Computed values

triclinic Co₃V₂O₉ (space group P-1) / r²SCAN / magnetic moment: 0.0 Bohr magnetons per atom
hexagonal Sr₃Ir(CN)₃ (space group P6₃/m) / HSE06 / calculated electronic band gap: 1.6 eV
MnAu2O4 (space group I41/a) / r2SCAN+U / largest atomic magnetic moment: 4.30 Bohr magnetons / μ_0M_s: 0.00 T / energy of the lowest non-ferromagnetic order relative to the ferromagnetic state: -8 meV per magnetic atom
monoclinic CuMnF₄ (space group C2/m), start: HSE06 / DFT (HSE06) / HSE06 band gap before the G0W0 quasiparticle correction: 2.96 eV
WReCo2B2 (space group Pmc21) / r²SCAN / shear modulus G: 196 GPa / E-modulus: 499 GPa
cubic MoSCl (space group F-43m) / rev-vdW-DF2 / magnetic moment: 0.0 Bohr magnetons per atom
matlockite-type LaOCl / HSE06 / calculated electronic band gap: 5.7 eV
trigonal MgZr₂I₆ (space group P-3m1) / r2SCAN+rVV10 (remark: the crystal is unstable) / ΔE for release of solid I: 1.47 eV per I atom
tetragonal SnS₈ (space group I-4) / PBE / formation energy per atom: -0.1 eV per atom
rhombohedral La₂Co₃Te (space group R-3m) / r²SCAN / formation energy per atom: -0.5 eV per atom
tetragonal CoMnAsO₆ (space group P4₂nm) / PBE / magnetic moment: 0.0 Bohr magnetons per atom
monoclinic Rb₃NaMgTeO₆ (space group C2) / r²SCAN / formation energy per atom: -1.7 eV per atom
cubic Zr₃Pt₃Sb₄ (space group I-43d) / r²SCAN / mean atomic volume: 21 Å³ per atom
Ba2OSe (space group P4/nmm) / r²SCAN / magnetic moment: 0.0 Bohr magnetons per atom
orthorhombic TbMnWO₆ (space group Pna2₁) / r2SCAN+U (remark: 4f levels left out) / calculated smallest direct gap: 1.25 eV
orthorhombic LiGdRh₄B₄ (space group F222) / r²SCAN / magnetic moment: 0.0 Bohr magnetons per atom
Y3Au2 (space group P4/mbm) / PBE / crystal density: 8.60 g/cm3 / decomposition energy ΔEd (compound minus competing phases): 32 meV/atom / energy of cohesion: 4.46 eV per atom / N(EF): 1.36 per eV per atom
hexagonal Li₂OsSi₃ (space group P6₃/mmc) / r²SCAN / magnetic moment: 0.0 Bohr magnetons per atom
hexagonal YScSeS (space group P6₃mc) / PBE / crystal density: 4.88 g/cm3 / decomposition energy ΔEd (compound minus competing phases): -30 meV/atom / energy of cohesion: 5.36 eV per atom / N(EF): 0.32 per eV per atom
rhombohedral NbVC₂ (space group R-3m), non-spin-polarized / r²SCAN / crystal density: 6.89 g/cm3 / energy of cohesion: 7.12 eV per atom / N(EF): 0.404 per eV per atom
orthorhombic CuTaMoS₄ (space group Pmma) / PBE / formation energy per atom: -0.8 eV per atom
cubic KAg₃F₄ (space group Pm-3m) / HSE06 / calculated electronic band gap: 2.1 eV
Ti3Fe3BeSi2 (space group P-62m) / PBE / crystal density: 5.60 g/cm3 / decomposition energy ΔEd (compound minus competing phases): 30 meV/atom / energy of cohesion: 5.42 eV per atom / N(EF): 0.35 per eV per atom
Ba2Cr2N5 (space group C2/c) / r²SCAN / mean atomic volume: 16 Å³ per atom
tetragonal LiAlS₂ (space group P-4m2) / r2SCANh / formation energy per atom: -1.5 eV per atom
rhombohedral Li₃Sr₄As₃F₂ (space group R3m) / r²SCAN / shear modulus G: 32.4 GPa / E-modulus: 79 GPa
NaRh2B2 (space group P6222) / r²SCAN / crystal density: 5.97 g/cm3 / decomposition energy ΔEd (compound minus competing phases): 14 meV/atom / energy of cohesion: 5.20 eV per atom / N(EF): 0.27 per eV per atom
orthorhombic BaIr (space group Pnma) / r²SCAN / magnetic moment: 0.0 Bohr magnetons per atom
rhombohedral UAu₂Bi₆ (space group R-3m) / r²SCAN / largest atomic magnetic moment: 2.55 Bohr magnetons / μ_0M_s: 0.00 T / Fermi-level spin polarization magnitude: 0.0 % / energy of the lowest non-ferromagnetic order relative to the ferromagnetic state: -21 meV per magnetic atom
orthorhombic Co₂NiB₃ (space group Cmcm) / r²SCAN (remark: the magnetic order is undecided) / magnetic moment: 0.0 Bohr magnetons per atom
orthorhombic ZrTcSi (space group Pnma) / r²SCAN / formation energy per atom: -0.8 eV per atom
tetragonal ErBi₂O₄I (space group P4/mmm) / r2SCAN+rVV10 / mean atomic volume: 18 Å³ per atom [measured: volume = 18.07 Å³/atom (diffraction)]